First-principles data

With vdW-DF2, we obtain for Heusler MnRu2Si a spin moment of Mn of 2.98 μB. With LDA, we obtain for cubic perovskite potassium manganese trifluoride a spin moment of Mn of 3.97 μB. When it is measured, the ordered moment is 5 μB (perovskite, for Mn). Calculations on orthorhombic sodium manganese trifluoride (NaMnF3) (space group Pnma) with r2SCAN yield a spin moment of Mn of 4.21 μB. With LAK, we obtain for L21 GaVMn2 a spin moment of Mn of 3.67 μB and a spin moment of V of 2.22 μB. Measurements on it find an ordered moment of 1.28 μB (for Mn, with roughly 8% anti-site disorder, at 6 K, by neutron diffraction) and an ordered moment of 0.7 μB (for V, with roughly 8% anti-site disorder, at 6 K, by neutron diffraction).